Simulation summary

Crystal & Symmetry & System & expt. & Method & Remark & Result \\
\hline
PdNiCu & I4mm & (110) surface plane, 7.5 Å thick & - & DFT-HSE06 & doubtful: the cells may be in different spin or electronic states, so their differences needn't come from the stated change & density of states within about 0.2 eV of the Fermi level 0.250 states/eV per atom; spin polarisation near the Fermi level -12.90 %; largest spin moment on one atom 1.023 μB \\
Y₅PdIn₄ & P4/mmm & (101) surface plane, 13.8 Å thick & - & optB88-vdW & - & work function 3.80 eV \\
Zn₂In₂O₅ & R3m & - & - & MACE-MPA-0 (machine-learned potential) & - & bulk modulus 134 GPa \\
GeSi₃C₃Sn & C2 & P substituting for C (P_C) (site 4 of 4), 1 out of 12 & - & DFT-r2SCAN & - & substitution energy -0.53 eV \\
CsInBr₃ & P1̄ & (001) surface plane, 8.7 Å thick & - & DFT-HSE06 & - & calculated smallest direct gap 3.856 eV \\
InFeF3 & Pm-3m & - & - & DFT-r2SCAN & - & spin polarisation near the Fermi level -99.98 %; largest spin moment on one atom 3.626 μB \\
NbPtAu & Cmcm & (001) surface plane, 9.2 Å thick & - & DFT-r2SCAN & - & density of states within about 0.2 eV of the Fermi level 0.817 states/eV per atom \\
wolframite-type NiMoO4 & P2/c & C substituting for O (next to 2 Mo and 1 Ni), 1 in 32 & - & DFT-r2SCAN & not the ground state; doubtful: a label or description may not fit the structure that was computed & mean distance from the doped site to its 3 nearest neighbours 1.825 Å \\
CaRuNiSi₂ & I4̄m2 & Zr substituting for Ca (Zr_Ca), 1 out of 5 & - & DFT-HSE06 & - & density of states within about 0.4 eV of the Fermi level 0.293 states/eV per atom \\
rhombohedral tungsten disulphide & - & nanosheet, 3L & bulk WS2 (3R, R3m): smallest direct gap = 2.06 eV (77 K, A exciton transition energy, exciton binding not added) & HSE06+D3(BJ) & - & calculated smallest direct gap 2.217 eV \\
FeNi₂ & Cmcm & (001) surface plane, 7.0 Å thick & - & DFT-r2SCAN & - & calculated band gap 0.00 eV \\
YHfCu₄ & P4/mmm & (101) surface plane, 9.3 Å thick & - & DFT-HSE06 & doubtful: it includes the strain energy of another functional's geometry & surface energy 1.83 J/m² \\
VNiGa₂ & P4/mmm & (110) surface plane, 5.7 Å thick & - & DFT-r2SCAN & doubtful & density of states within about 0.2 eV of the Fermi level 0.504 states/eV per atom; spin polarisation near the Fermi level 4.26 %; largest spin moment on one atom 2.203 μB \\
ScZrTi₂P₂ & I4mm & - & - & DFT (LDA) & - & density of states within about 0.2 eV of the Fermi level 0.737 states/eV per atom \\
Y3C2 & R-3m & - & - & SevenNet-l3i5 (machine-learned potential) & - & shear modulus (Hill average) 30.86 GPa; Young's modulus (Hill average) 79.62 GPa; elastic constant C11 157.6 GPa; elastic constant C12 53.05 GPa; elastic constant C13 25.47 GPa; elastic constant C33 83.06 GPa \\
Sn₂Ge₃C & Cm & neutral missing C atom (v_C), cell size N_atoms = 30 & - & DFT-r2SCAN & - & density of states within about 0.4 eV of the Fermi level 0.235 states/eV per atom \\
CaGa₂SiN₄ & I4̄2m & neutral missing Si atom (v_Si), cell size N_atoms = 32 & - & DFT-HSE06 & - & mean outward shift of the defect site's first shell of neighbours 0.335 Å; largest shift of a host atom 0.359 Å \\
Hg2Zn7CdS4Se6 & Cm & - & - & DFT-r2SCAN & - & density 5.609 g/cm³; mean distance to the nearest neighbour 2.413 Å; lattice constant a 33.16 Å; lattice constant b 4.032 Å; lattice constant c 6.984 Å; β of the conventional cell 94.02 ° \\
Sb₆SSe₃Te₅ & Cm & - & - & HSE06+D3 & - & calculated smallest direct gap 0.470 eV \\
La₂SnSe₅ & Pbam & (100) surface plane, 4.0 Å thick & bulk La2SnSe5 (phase not stated): optical gap = 1.65 eV & HISS+SOC & - & calculated band gap 1.70 eV \\
Fe₂Co₁₉Pd₉ & P6̄2m & pair in the middle configuration & - & CHGNet 0.3.0 (machine-learned potential) & - & interaction energy of the pair (negative for attraction) 0.004 eV \\
K₅CoSeO₂ & P4/mmm & - & - & r²SCAN50 & - & calculated gap between filled and empty levels 4.005 eV; largest spin moment on one atom 2.070 μB \\
Sr2ScZrO6 & P21/c & - & - & DFT-PBEsol & - & density of states within about 0.4 eV of the Fermi level 0.886 states/eV per atom \\
Ti₆C₅F & C2/m & O substituting for C (O_C) (site 2 of 3), 1 out of 20 & - & DFT-r2SCAN & - & substitution energy -3.44 eV \\
GaAl₆P₂As₅ & Imm2 & - & - & MVS & - & calculated widest gap near the Fermi level 2.093 eV; calculated gap between filled and empty levels 2.093 eV \\
Rb₂TiBr₄I₂ & C2/m & - & - & DFT-PBEsol & - & lowest optical phonon at the zone centre (negative if imaginary) 12.26 cm⁻¹ \\
aluminum antimonide & P4₂/mnm & (100) surface plane, 7.5 Å thick & bulk AlSb (sphalerite, F-43m): band gap = 1.58 eV (300 K, indirect) & DFT-r2SCAN & - & calculated band gap 0.29 eV \\
HfTi₂N₂ & Immm & - & - & DFT-HSE06 & doubtful: it includes the strain energy of another functional's geometry & formation energy -1.61 eV per atom \\
ordered InSbS₁.₅Te₁.₅ & R3m & - & - & HSE06+D3(BJ) & - & calculated widest gap near the Fermi level 0.799 eV; calculated gap between filled and empty levels 0.799 eV \\
Pb6SnSe4Te3 & Cm & neutral Pb vacancy (site 1 of 6), 42-atom cell & - & SOGGA11-X & - & calculated widest gap near the Fermi level 1.075 eV \\
Ca₂PbI₆ & P3̄1m & - & - & HISS+SOC & - & calculated band gap 3.41 eV \\
titania-II & - & - & TiO2 (P42/mnm): volume = 10.41 Å³/atom (diffraction) & DFT-r2SCAN & - & volume 10.3 Å³ per atom \\